DFT results

Formula; Space group; experiment; Method; Cell volume per atom [Å³/atom]
zirconium silicon selenide; P4/nmm; volume 18.30 Å³/atom (diffraction); r²SCAN+rVV10; 18.5
double perovskite LuBa2SbO6; -; -; r²SCANh; 14.5